First-principles data

L12 YAl3 [Pm-3m] by DFT-r2SCAN → volume 19.1 Å³/atom
Cu2IrO6 [Pnnm] by DFT-r2SCAN → volume 10.4 Å³/atom
Pd₄Zn [R3̄m, rhombohedral] by r²SCAN+rVV10 → volume 14.4 Å³/atom
Zn2SnSiP4 [I-4] by DFT-HSE06 → volume 20.9 Å³/atom
Cu₃Ga₈Ni₂ [R3̄m, rhombohedral] by DFT-r2SCAN → volume 14.5 Å³/atom
LaScTe₃ [Pnma, orthorhombic] by DFT-HSE06 → volume 30.2 Å³/atom
MgPr₃ [I4/mmm, tetragonal] by DFT-r2SCAN → volume 32.5 Å³/atom
ordered ZnTe₀.₅Se₀.₅ [P4̄m2, tetragonal] by HSE06+D3 → volume 24.8 Å³/atom
In₃O₇V [Cmcm, orthorhombic] by r²SCAN+U → volume 12.0 Å³/atom
BaGe₂Ni₂ [I4/mmm, tetragonal] by DFT-r2SCAN → volume 20.3 Å³/atom
BaO₅Ti₂ [Pnma, orthorhombic] by DFT-HSE06 → volume 13.8 Å³/atom [measured: BaO5Ti2 (C2): volume 12.70 Å³/atom (293 K, diffraction)]
BaK₃Nb₄O₁₂ [Im3̄m, cubic] by DFT-r2SCAN → volume 13.0 Å³/atom
LaNaTe₂ [P2₁/m, monoclinic] by DFT-r2SCAN → volume 32.4 Å³/atom
Co₅MgSc₁₂ [Immm, orthorhombic] by DFT-r2SCAN → volume 19.8 Å³/atom
BaMn₃O₆ [P2₁/c, monoclinic] by DFT-r2SCAN → volume 12.8 Å³/atom
NiAl15W8O48 [C2] by DFT-HSE06 → volume 9.3 Å³/atom
SeTe₂Zn₃ [Cc, monoclinic] by r²SCAN+rVV10 → volume 26.2 Å³/atom
O₅PaSb [Pmma, orthorhombic] by DFT-r2SCAN → volume 14.2 Å³/atom
Sc7W12ReO48 [P1] by DFT-r2SCAN → volume 18.3 Å³/atom
Bi₂In₂Sr [P6₃/mmc, hexagonal] by r²SCAN+rVV10 → volume 35.5 Å³/atom
ScAg3Zn8 [P3m1] by DFT (LDA) → volume 14.4 Å³/atom
Ag₈Br₄₈Cs₁₆LuSc₇ [Fm3̄m, cubic] by HSEsol → volume 32.5 Å³/atom
Cd₂InLiTe₄ [I4̄2m, tetragonal] by r²SCAN+rVV10 → volume 33.9 Å³/atom
CaCdPd [Pnma, orthorhombic] by DFT-r2SCAN → volume 22.3 Å³/atom